crystal & symmetry & case & method & remark & result & experiment \\
\hline
ordered GaSe₀.₇₅S₀.₂₅ & P6̄m2 & - & PBE+D3(BJ) & - & electron effective mass m* 0.16 m₀ & - \\
wurtzite BP & - & biaxially strained by -1% in the (0001) plane & DFT (PBE) & - & ε⊥ (normal to the (0001) plane) 0.110 % & - \\
GeSi₂N₄ & P2₁/m & under +1.5% shear between [010] and [100] & PBE+D3(BJ) & doubtful & electron effective mass m* 0.51 m₀ & - \\
ordered NbS₁.₅Se₀.₅ & P3m1 & biaxially strained by -2% in the (0001) plane & GFN1-xTB (tight binding) & - & atomic volume 16.0 Å3/atom & - \\
SbNbC2 & - & sheet, +1.2% uniaxial strain in its plane, at right angles to a shortest lattice vector & DFT (PBEsol) & - & reciprocal of the direction-averaged inverse hole effective mass 0.678 m₀; total energy per atom referenced to zero strain 1.394 meV/atom; uniaxial stress (tension positive) 1.570 N/m & - \\
Al₂GaBAs₄ & P3m1 & - & PET-MAD-S 1.6 (machine-learned potential) & - & bulk modulus B 78 GPa & - \\
B₄As₃Sb & Cm & biaxially strained by -2% in the (001) plane & HSE06@PBE & - & calculated bandgap energy 1.21 eV & - \\
TiSO₅ & Pnma & under +4.5% shear between [100] and [001] & DFT-LDA & doubtful & electron effective mass m* 1.04 m₀ & - \\
PbZrBr6 & P312 & - & rev-vdW-DF2 & - & elastic modulus C33 19.53 GPa; elastic modulus C44 3.29 GPa; VRH Poisson's ratio 0.320 & - \\
cubic TiSrO₃ & Pm3̄m & +2% axial strain in the [001] direction & rigid-ion Morse (force field) & - & lowest Γ-point phonon frequency excluding acoustic modes (imaginary reported as negative) 164.2 cm⁻¹ & - \\
Ta₃HfO₈ & C2/m & - & r2SCAN meta-GGA & - & formation energy per atom -3.04 eV atom⁻¹ & - \\
VLiK₃O₄ & C2/c & - & PBE+U & - & largest single-site spin moment (m_max) 0.960 Bohr magnetons & - \\
NaPb & P4/mmm & - & PET-MAD-S 1.6 (machine-learned potential) & - & formation energy per atom -0.23 eV atom⁻¹ & NaPb (I41/acd): formation enthalpy = -45.9 kJ/mol, or -0.238 eV/atom (298 K) \\
VNbTa₂O₁₀ & Pm & -0.75% axial strain in the [001] direction & HSEsol & - & calculated bandgap energy 2.91 eV & - \\
CoPdNi2 & C2/m & - & DFT (PBE) & - & near-Fermi-level density of states (DOS, window half-width ≈ 0.2 eV) 1.265 states/eV per atom; mean magnitude of the group velocity on the Fermi surface 2.528 10⁵ m/s; spin polarization near EF -76.15 %; largest single-site spin moment (m_max) 1.831 Bohr magnetons & - \\
AgLiH₂ & I4₁/amd & - & PET-MAD-S 1.6 (machine-learned potential) & doubtful: it relaxed to a cell whose proportions differ from the given one's by over 8% & bulk modulus B 48 GPa & - \\
Ru2GeSi & P21 & +1.5% biaxial strain in the (001) plane & DFT (PBEsol) & - & atomic volume 13.7 Å3/atom & - \\
SnAgLi₂ & Fm3̄m & - & r2SCAN meta-GGA & - & atomic volume 17.1 Å3/atom & volume = 17.68 Å³/atom (diffraction) \\
ordered Mg₀.₅Hg₀.₅O & P3m1 & - & PET-OMat-S (machine-learned potential) & - & bulk modulus B 90 GPa & - \\
ordered Hf₀.₂₅Zr₀.₅Ti₀.₂₅N & P4mm & - & DFT (PBE) & - & calculated bandgap energy 0.00 eV & - \\
YSc₅N₆ & P2/m & - & DFT (PBEsol) & - & formation energy per atom -2.03 eV atom⁻¹ & - \\
LuNbO4 & Cmmm & - & RPBE & doubtful: it includes the strain energy of another functional's geometry & formation energy per atom -2.85 eV atom⁻¹ & - \\
CoRhFe₂ & Cmcm & biaxially strained by +3% in the (001) plane & DFT (PBE) & - & calculated bandgap energy 0.00 eV & - \\
TaSi₃C₄ & P3m1 & - & r2SCAN meta-GGA & - & atomic volume 11.3 Å3/atom & - \\
ReMo₂WSe₈ & P6̄m2 & biaxially strained by +1% in the (0001) plane & PBE+D3(BJ) & - & spin polarization near EF 15.64 %; largest single-site spin moment (m_max) 0.346 Bohr magnetons; total energy per atom referenced to zero strain 1.652 meV/atom; average in-plane stress (tensile positive) 1.396 GPa & - \\
L11 CuNi & - & - & DFT (PBEsol) & - & lattice constant a 2.472 Å; c 12.19 Å; ρ 9.438 g/cm^3; mean nearest-neighbour distance 2.472 Å & - \\
Pb5STe4 & I4/mmm & - & DFT (PBE) & - & lattice constant a 4.583 Å; c 32.25 Å; ρ 7.739 g/cm^3; mean nearest-neighbour distance 3.154 Å & - \\
Sc6FeSb2 & P-62m & -2% biaxial strain in the (0001) plane & DFT (PBEsol) & - & atomic volume 20.7 Å3/atom & unstrained Sc6FeSb2 (P-62m): volume = 21.81 Å³/atom (diffraction) \\
Ta₃Ge₂Si₄ & C2 & +2% axial strain in the [100] direction & DFT (PBE) & - & near-Fermi-level density of states (DOS, window half-width ≈ 0.2 eV) 0.369 states/eV per atom; total energy per atom referenced to zero strain 5.373 meV/atom; σ (uniaxial, tension positive) 5.659 GPa & - \\
ordered WS₀.₇₅Se₁.₂₅ & P3m1 & biaxially strained by +1% in the (0001) plane & revTPSS & - & reciprocal of the direction-averaged inverse hole effective mass 0.765 m₀ & - \\
Fe2PtNi & R-3m & - & DFT-LDA & - & calculated bandgap energy 0.00 eV & - \\
ordered Ge₀.₃Si₀.₇ & Cm & -1.6% axial strain in the [010] direction & DFT (PBE) & - & maximum first-shell Ge–neighbour separation r_max 2.447 Å; average transverse strain 0.312 % & - \\